Computed values

When orthorhombic RuB₂ is calculated with r²SCAN+rVV10, the V/N is 9 A^3/atom. Experiment gives it a volume of 8.97 Å³/atom (diffraction).